Simulation summary

We ran HSE06 on Cs2Cu3SnF12 (R-3m) and found that its calculated min. direct gap is 4.68 eV and its calculated electronic band gap Eg with SOC included is 4.66 eV.

When Mg₂AsN₃ (Cmc2₁) is calculated with HSE06, the calculated min. direct gap is 4.22 eV and the calculated electronic band gap Eg with SOC included is 4.10 eV.

We ran HSE06 on MgScInBr6 (P312) and found that its calculated min. direct gap is 3.12 eV and its calculated electronic band gap Eg with SOC included is 3.02 eV.

When Cs2TbYS4 (P-3m1) is calculated with HSE06 (remark: 4f levels left out), the calculated min. direct gap is 3.75 eV.

When KAgS2 (C2/c) is calculated with HSE06, the calculated min. direct gap is 2.47 eV and the calculated electronic band gap Eg with SOC included is 2.21 eV.

When BiCaLiF₆ (P3̄1c) is calculated with HSE06, the calculated min. direct gap is 6.62 eV, the calculated electronic band gap Eg with SOC included is 5.60 eV and the calculated minimum direct band gap with spin-orbit coupling is 5.61 eV.

We ran HSE06 on C₃₈H₃₂F₂N₂Si₂ (P1̄) and found that its calculated min. direct gap is 3.09 eV and its calculated electronic band gap Eg with SOC included is 2.94 eV.

When VNa₂Br₂Cl₂ (Cmmm) is calculated with HSE06, the calculated min. direct gap is 4.33 eV.

When SnIn₄Se₇ (Pc) is calculated with r²SCAN+rVV10, the calculated min. direct gap is 1.83 eV and the calculated electronic band gap Eg with SOC included is 1.72 eV.

We ran HSE06 on ZrTlLiSe₃ (P2₁/m) and found that its calculated min. direct gap is 1.40 eV, its calculated electronic band gap Eg with SOC included is 1.32 eV and its calculated minimum direct band gap with spin-orbit coupling is 1.35 eV.

When NbBiO₄ (Cmc2₁) is calculated with HSE06, the calculated min. direct gap is 3.92 eV, the calculated electronic band gap Eg with SOC included is 3.44 eV and the calculated minimum direct band gap with spin-orbit coupling is 3.90 eV. Measurements on NbBiO4 (P-1) find a band gap of 3.36 eV (powder, diffuse reflectance). Measurements on NbBiO4 (phase not stated) find a band gap of 3.5 eV.

We ran r²SCAN+rVV10 on Sn₂InScCl₈ (P1̄) and found that its calculated min. direct gap is 2.81 eV and its calculated electronic band gap Eg with SOC included is 2.66 eV.

When Ca2YIrO6 (P21/c) is calculated with HSE06, the calculated min. direct gap is 1.37 eV.

When VPN₃ (Amm2) is calculated with HSE06, the calculated min. direct gap is 1.12 eV.

We ran GW (G₀W₀@r²SCAN) on TaScSr₂O₆ (C2/m) and found that its calculated min. direct gap is 5.76 eV, its renormalisation factor Z at the valence-band maximum is 0.76, its quasiparticle residue at the bottom of the conduction band is 0.81, its calculated electronic band gap Eg with SOC included is 5.65 eV and its calculated minimum direct band gap with spin-orbit coupling is 5.72 eV.

We ran HSE06 on Ag2PbRuCl8 (P-1) and found that its calculated min. direct gap is 0.90 eV.

We ran HSE06 on TiCu₂Se₃ (P2₁/m) and found that its calculated min. direct gap is 0.94 eV, its calculated electronic band gap Eg with SOC included is 0.90 eV and its calculated minimum direct band gap with spin-orbit coupling is 0.94 eV.

We ran HSE06 on MnLiCsTe₂ (I4̄m2) and found that its calculated min. direct gap is 3.11 eV and its calculated electronic band gap Eg with SOC included is 2.72 eV.

When FrScSe₂O₈ (P3̄) is calculated with r²SCAN, the calculated min. direct gap is 4.91 eV, the calculated electronic band gap Eg with SOC included is 4.79 eV and the calculated minimum direct band gap with spin-orbit coupling is 4.86 eV.

When GdRbFr₂Cl₆ (Fm3̄m) is calculated with HSE06, the calculated min. direct gap is 6.17 eV and the calculated electronic band gap Eg with SOC included is 6.02 eV.

When Gd2NF3 (Ibam) is calculated with r²SCAN, the calculated min. direct gap is 3.19 eV.

When cristobalite-type BPO4 (I-4) is calculated with GW (G₀W₀@r²SCAN), the calculated min. direct gap is 11.52 eV, the renormalisation factor Z at the valence-band maximum is 0.83 and the quasiparticle residue at the bottom of the conduction band is 0.88.

We ran HSE06 on C₃₄H₂₆Co₂N₈O₁₀ (P1̄) and found that its calculated min. direct gap is 3.96 eV.

When PuPb₂NaO₆ (R3) is calculated with HSE06, the calculated min. direct gap is 2.44 eV.

When fingerite (V₆Cu₁₁O₂₆) is calculated with HSE06, the calculated min. direct gap is 3.21 eV.

We ran HSE06 on C₉H₉ClN₂O₂ (P1̄) and found that its calculated min. direct gap is 3.47 eV and its calculated electronic band gap Eg with SOC included is 3.38 eV.

We ran HSE06 on MnGaO3 (Cmcm) and found that its calculated min. direct gap is 3.02 eV.

We ran HSE06 on C₈H₅BF₃IO₄ (P1̄) and found that its calculated min. direct gap is 4.34 eV, its calculated electronic band gap Eg with SOC included is 4.34 eV and its calculated minimum direct band gap with spin-orbit coupling is 4.34 eV.

We ran HSE06 on InSe (I4/mcm) and found that its calculated min. direct gap is 0.25 eV, its calculated electronic band gap Eg with SOC included is 0.23 eV and its calculated minimum direct band gap with spin-orbit coupling is 0.23 eV. As measured, InSe (layered) has a smallest direct gap of 1.42 eV (optical). As measured, InSe (phase not stated) has a band gap of 1.27 eV (single crystal, n-type, long-wavelength photoresponse cut-off, photocurrent spectrum cut-off).

We ran HSE06 on Nb-1212 (NbCu₂GdSr₂O₈) (I4/mcm) and found that its calculated min. direct gap is 3.23 eV.

When NiCu₂AsO₆ (C2/c) is calculated with HSE06, the calculated min. direct gap is 2.45 eV.

When C₂₈H₂₄N₆ (P1̄) is calculated with HSE06, the calculated min. direct gap is 3.89 eV and the calculated electronic band gap Eg with SOC included is 3.88 eV.